Computed values

r²SCAN run on Li4ZnTeO6 in C2, No. 5 finished: magnetic moment per atom = 0.00 Bohr magnetons per atom
r2SCAN+rVV10, for the best-conducting or the mean polarisation run on Na5BaHg2 in P4/mmm, No. 123 finished: energy of the lowest-lying plasmon mode for the most conducting or the mean polarization = 6.62 eV
r2SCAN+rVV10 run on CsCuMoS4 in I-4, No. 82 finished: volume = 25.8 Å3/atom
PBEsol run on NaMo6Se8 in R-3, wavelength: 555, thickness: 200 finished: CIELAB yellow-blue coordinate b* = -2, C* value in CIELAB colour space = 7, solar absorption efficiency of a flat surface = 60 %, luminous transmittance in daylight (200 nm film) = 0.0 %, bandwidth of hyperbolic dispersion = 0.00 eV, 555 nm reflectivity contrast between light polarizations = 3 points
HSE06 run on KBi in P212121, No. 19 finished: calculated VBM–CBM gap = 0.90 eV
r²SCAN run on Zr3W2NiSi3 in Amm2, No. 38 finished: volume = 16.2 Å3/atom
r²SCAN run on tellurium dioxide (TeO2) in P3221, No. 154 (remark: without LO-TO splitting) finished: maximum zone-center phonon frequency (no LO-TO splitting) = 770 cm-1; vs measured: TeO2 (P43212): highest zone-centre phonon 786 cm⁻¹ (single crystal, 85 K, Raman scattering)
r²SCAN run on scandium nickel borocarbide (ScNi2B2C) in I4/mmm, No. 139 finished: density ρ = 5.43 g/cm3, energy above the convex hull of competing phases = -8 meV per atom, cohesion energy = 6.09 eV atom⁻¹, DOS at the Fermi level = 0.54 per eV per atom